Computed values

Within r²SCAN, BaSrCu3O5 (C2/m) (C2/m order with 80% unlike pairs) is found to have a mass density of 5.821 g/cm3, an average nearest-neighbour interatomic distance of 2.060 Å, a unit-cell parameter a of 7.889 Å, a unit cell dimension b of 7.356 Å, a unit-cell edge length c of 9.943 Å and a lattice parameter β (conventional cell) of 101.5 deg.
Within GW (G0W0 from HSE06), Cu2HgSnS4 (copper mercury tin sulfide) (I-42m, no. 121) (at a pressure of 8 GPa) is found to have a calculated bandgap energy of 0.60 eV. Experimentally, Cu2HgSnS4 (I-42m) at ambient pressure has a band gap of 0.9 eV (powder, diffuse reflectance).
Within r²SCAN, BaSb4O6 (P4/mmm, no. 123) (same cell size and shape as BaV4O6) is found to have a DOS within ~0.4 eV of E_F of 0.173 states/eV per atom, a G_H of 105.6 GPa, a Young's modulus (Voigt–Reuss–Hill average) of 293.9 GPa, a single-crystal elastic constant C11 of 709.6 GPa, a single-crystal elastic constant C12 of 348.0 GPa and a single-crystal elastic constant C13 of 344.4 GPa.
AlBPSb (Pm, no. 6) (-3% isotropic strain within the (001) plane) was studied in PBEsol+D3(BJ), where its R(589 nm) equals 36.49 %, its refractive index n (λ = 589 nm) equals 3.901, its imaginary part of the refractive index at 589 nm equals 0.742, its refractive index n (λ = 193 nm) equals 1.262 and its imaginary part of the refractive index at 193 nm equals 2.764.
AgCuS (silver copper sulfide) (Cmcm, no. 63) (-3% isotropic strain within the (001) plane) was studied in PBEsol+D3 (remark: doubtful: it relaxed to a cell whose proportions differ from the given one's by over 8%), where its lowest Γ-point phonon frequency excluding acoustic modes (imaginary reported as negative) equals 38.89 1/cm.
Within r²SCAN, KNaSr2Cl6 (R3) (-2.4% biaxial strain in the (10-10) plane, other dimensions held) is found to have an electron band mass of 0.45 mₑ.
CdBi2O6 (cadmium bismuth oxide) (P-31m, no. 162) was studied in MACE-MPA-0 (machine-learned potential), where its G_H equals 34.55 GPa, its Young's modulus (Voigt–Reuss–Hill average) equals 91.83 GPa, its single-crystal elastic constant C11 equals 183.3 GPa, its single-crystal elastic constant C12 equals 102.1 GPa, its single-crystal elastic constant C13 equals 53.66 GPa and its single-crystal elastic constant C33 equals 93.60 GPa.
the Sc-Fe-Ag compound Sc6FeAg2 (Amm2, no. 38) was studied in MACE-MPA-0 (machine-learned potential) (remark: doubtful), where its G_H equals 15.53 GPa, its Young's modulus (Voigt–Reuss–Hill average) equals 42.96 GPa, its Poisson's ratio (Hill) equals 0.383, its longitudinal sound speed in the polycrystalline material equals 4.143 km s⁻¹, its transverse acoustic velocity v_T in polycrystalline form equals 1.804 km s⁻¹ and its Debye characteristic temperature from elastic data equals 220.1 K.
Within r²SCAN, the W-Cr-Co compound WCrCo6 (Pmm2, no. 25) (remark: doubtful) is found to have a mean atomic volume of 11.3 Å³/atom.
Within mBEEF, BaMg2AgSi (barium magnesium silver silicide) (I4mm, no. 107) (remark: doubtful: it includes the strain energy of another functional's geometry) is found to have a formation enthalpy of -0.34 eV per atom.
InGa3BP5 (R3m) was studied in GGA-PBEsol, where its formation enthalpy equals -0.17 eV per atom.
MgMoF6 (magnesium molybdenum fluoride) (P-31c, no. 163) was studied in GGA-PBEsol, where its transverse acoustic velocity v_T in polycrystalline form equals 2.632 km s⁻¹ and its Debye characteristic temperature from elastic data equals 365.9 K.
Within optB88-vdW, Na2O (Pnma) is found to have a mean atomic volume of 13.4 Å³/atom. In the lab, Na2O (Fm-3m) shows a volume of 14.25 Å³/atom (diffraction).
Within PET-OMat-S (machine-learned potential), CoNiSi2 (P21) (+5.4% shear strain between [010] and [001]) is found to have a total energy per atom referenced to zero strain of 8.989 meV atom⁻¹ and a σ_shear of 4.731 GPa.
Within GGA-PBEsol, CsAlSe2 (cesium aluminum selenide) (C2/c, no. 15) is found to have a transverse acoustic velocity v_T in polycrystalline form of 1.368 km s⁻¹ and a Debye characteristic temperature from elastic data of 141.1 K.
Within r²SCAN, the Ti-Ni-Zn compound Ti2NiZn5 (I4/mmm, no. 139) (+1% isotropic strain within the (110) plane) is found to have a mean atomic volume of 14.0 Å³/atom.
Within GGA-PBEsol, the Mn-Fe-Pt-Ni compound Mn4FePtNi4 (P4mm, no. 99) is found to have a net magnetization of 1.95 Bohr magnetons per atom.
O (oxygen) (C2/m, no. 12) (at a pressure of 6 GPa) was studied in RS-DDH, where its calculated bandgap energy equals 1.72 eV.
rhombohedral antimony telluride (R-3m, no. 166) (shear strain of +2.4% between the [11-20] and [1-100] directions) was studied in evGW0@r2SCAN, where its calculated bandgap energy equals 0.28 eV. Experimentally, unstrained Sb2Te3 (rhombohedral, R-3m) has a band gap of 0.3 eV.
Within DFT-LDA, Se2F (C2/m) (remark: doubtful: the smearing may have much effect on the result) is found to have a lowest Γ-point phonon frequency excluding acoustic modes (imaginary reported as negative) of 38.10 1/cm.
Within CHGNet 0.3.0 (machine-learned potential), NpCuSbO (P4/nmm, no. 129) (remark: doubtful: it relaxed to a cell whose proportions differ from the given one's by over 8%) is found to have a mean atomic volume of 18.4 Å³/atom.
SrTl2Se2O8 (R-3m, no. 166) was studied in LAK, where its electron band mass equals 0.90 mₑ.
the Fe-Pt-Mn compound Fe5Pt6Mn (Cmmm, no. 65) was studied in r²SCAN, where its DOS within ~0.4 eV of E_F equals 0.612 states/eV per atom, its spin polarisation in the vicinity of the Fermi level equals -51.80 % and its highest spin magnetic moment among all atomic sites equals 3.975 Bohr magnetons.
Pb2Ca2Sb2Se (I4/mmm, no. 139) was studied in r²SCAN, where its calculated min. direct gap equals 0.868 eV.
Hf2V3Cu (R-3m) was studied in MACE-MPA-0 (machine-learned potential), where its mean atomic volume equals 16.0 Å³/atom.
Within GGA-PBEsol, the Pt-Ag-Cu-In compound Pt2AgCu2In (P3m1, no. 156) is found to have a mass density of 13.59 g/cm3, an average nearest-neighbour interatomic distance of 2.638 Å, a unit-cell parameter a of 4.371 Å, a unit-cell edge length c of 5.466 Å and an average distance from the Pt site to its first coordination shell of 2.810 Å.
Sc4Sb2PSe (P4/mmm) was studied in PET-OMat-S (machine-learned potential), where its single-crystal elastic constant C44 equals 28.53 GPa, its Poisson's ratio (Hill) equals 0.260, its longitudinal sound speed in the polycrystalline material equals 5.195 km s⁻¹, its transverse acoustic velocity v_T in polycrystalline form equals 2.958 km s⁻¹ and its Debye characteristic temperature from elastic data equals 345.5 K.
HfTiZr2O2 (Pm) (Pm order with 46% unlike pairs) was studied in DFT-LDA, where its DOS within ~0.4 eV of E_F equals 0.399 states/eV per atom.
Ge3Si3C4 (R3m, no. 160) (at a pressure of 4 GPa) was studied in rev-vdW-DF2, where its mean atomic volume equals 12.7 Å³/atom.
Al4InP2Sb3 (Imm2, no. 44) (+1.5% uniaxial strain parallel to [001]) was studied in vdW-DF2 (remark: doubtful: the gap is so narrow that the bands may be inverted), where its directional harmonic mean hole mass ⟨1/m_h*⟩⁻¹ equals 0.107 mₑ.
Within r²SCAN, the Ir-Rh-Pt compound IrRh2Pt12 (I4/m, no. 87) (at a pressure of 10 GPa) is found to have a relative volume variation of -3.229 %.
Within vdW-DF3-opt1, the Ti-Pd compound Ti3Pd5 (P4/mmm, no. 123) (at a pressure of 10 GPa) is found to have a DOS within ~0.2 eV of E_F of 0.641 states/eV per atom.